First-principles data

formula  symmetry  case  method  remark  result  expt.
(10-10)-oriented PdCo$_{2}$ surface  P6$_{3}$/mmc  slab thickness = 7.2 Å  PBE  -  E$_{vac}$ − E$_{F}$ 4.4 eV  -
(10-10)-oriented 4H-silicon carbide surface  P6$_{3}$mc  8.0 Å film with H-terminated surfaces  PBEsol  -  EA 2.4 eV  -
Mo$_{3}$Ni$_{2}$  C2/m  -  PET-OMat-S (machine-learned potential)  -  Debye temperature from elastic wave velocities 418.6 K  -
MgCoGeO4  Imma  neutral Mg-on-Co antisite, 28-atom cell  r2SCAN  -  total spin moment m$_{s}$ of the cell 3 μB; highest spin magnetic moment among all atomic sites 2.430 μB  -
ordered Hg$_{0.5}$Zn$_{0.5}$S$_{0.5}$Se$_{0.5}$  R3m  Au$_\text{Hg}$ defect, with 25% gold and +3% equibiaxial strain parallel to (0001) in the ordered crystal's frame  PBE  -  calculated energy separation between the highest filled and lowest empty states 0.000 eV  -
Mg2ZnO3  -  (001) film, about 9 Å thick ({110} on the underlying cubic axes)  PBE+rVV10L  -  EA 3.2 eV  -
Al7P3As2Sb2  R3m  neutral As vacancy (site 2 of 2), 56-atom cell, from the pure elements  PBEsol  doubtful  E$_{f}$ 3.5 eV  -
YLuTa$_{2}$O$_{8}$  C2  Y$_\text{i}$[0] defect, calculated in a cell of 24 atoms  PBE  -  maximum atomic displacement in the host lattice 0.378 Å  -
SnSi2Ge3N8  Pm  -  PET-OMAD-S (machine-learned potential)  -  V/N 12 A^3/atom  -
In3Al4P5As2  P1  -  HSE06@PBE  -  calculated maximum bandgap in the neighbourhood of the Fermi energy 1.875 eV; calculated energy separation between the highest filled and lowest empty states 1.875 eV  -
ordered ScGa$_{0.5}$Al$_{0.5}$O$_{3}$  R3  Al$_\text{i}$[0] defect, 40-atom cell, μ$_{i}$ = μ$_{i}$(pure element)  PBEsol  -  E$_{f}$ 3.8 eV  -
SnSiO4  Pc  -  PBEsol  doubtful  directionally averaged hole effective mass (harmonic mean) 5.378 m_e  -
TlPbI3  Cmcm  Al substituting for Pb, 1 in 6  SCAN  -  calculated maximum bandgap in the neighbourhood of the Fermi energy 1.483 eV; calculated energy separation between the highest filled and lowest empty states 0.000 eV  undoped TlPbI3 (Cmcm): band gap 2.3 eV (indirect)
ordered Mg$_{0.25}$Zn$_{0.25}$Cd$_{0.5}$O  Amm2  -  r2SCAN  -  average electron effective mass 0.20 m_e  -
SnSi3Ge2C2  Cm  -  PET-MAD-S 1.6 (machine-learned potential)  -  Hill-averaged shear modulus G$_{H}$ 65.42 GPa; Hill-averaged Young's modulus 162.6 GPa; ω$_{max}$(Γ) of the simulation cell 671.9 1/cm; VRH Poisson's ratio 0.243; empirically predicted hardness H$_{V}$ 9.878 GPa; polycrystalline longitudinal sound velocity 6.416 km/s  -
(111)-oriented γ′-TiCo$_{3}$ surface  -  slab thickness = 6.1 Å  PBEsol  -  specific surface energy 2.7 J m⁻²  -
(100)-oriented NaYBi surface  I4/mmm  slab thickness = 9.6 Å  PBEsol  -  mean nearest-neighbor separation 3.134 Å; film thickness measured between the outermost atomic centers 7.564 Å; shortest interatomic distance d$_{min}$ 3.072 Å  -
Mg$_{3}$STe$_{2}$  C2/m  -  PBEsol  -  ΔE$_{f}$ -1.0 eV/atom  -
(11-20)-oriented ordered Sn$_{0.25}$Ge$_{0.75}$ surface  R3m  4.2 Å film with H-terminated surfaces  PBE+D3  doubtful: it includes the strain energy of another functional's geometry  surface formation energy with respect to the bulk and H$_{2}$ molecules 0.446 J m⁻²  -
ordered SnS$_{1.5}$Se$_{0.5}$  Cm  Cl$_\text{S}$ defect (site 5 of 6), 8.33% Cl-doped  r²SCAN+D3(BJ)  -  unit cell dimension a 25.01 Å; lattice parameter b 3.736 Å; unit-cell parameter c 6.403 Å; mean dopant-site bond length (CN = 3) 2.751 Å; ΔV/V (per-atom volumes) 1.195 %  -
ordered Al$_{0.75}$In$_{0.25}$P  P-43m  -  GFN1-xTB (tight binding)  -  polycrystalline shear wave velocity 3.263 km/s; Debye temperature from elastic wave velocities 383.8 K  -
MgZn3O4  P3m1  (11-20) surface, 6.6 Å film  HSE06@PBE  -  calculated E$_{g}$ 3.5 eV  Mg0.25Zn0.75O (alloy, wurtzite, P63mc): band gap 3.8 eV (film, 300 K, optical absorption)
c-indium(III) oxide  -  V$_\text{In}$[0] defect (site 2 of 2), calculated in a cell of 40 atoms  PBEsol  -  calculated maximum bandgap in the neighbourhood of the Fermi energy 0.946 eV; calculated energy separation between the highest filled and lowest empty states 0.000 eV  undoped In2O3 (cubic, Ia-3): band gap 2.8 eV
CaCdI$_{4}$  P2/m  two-dimensional crystal, 2-layer slab  PBE+D3  -  EA 3.9 eV  -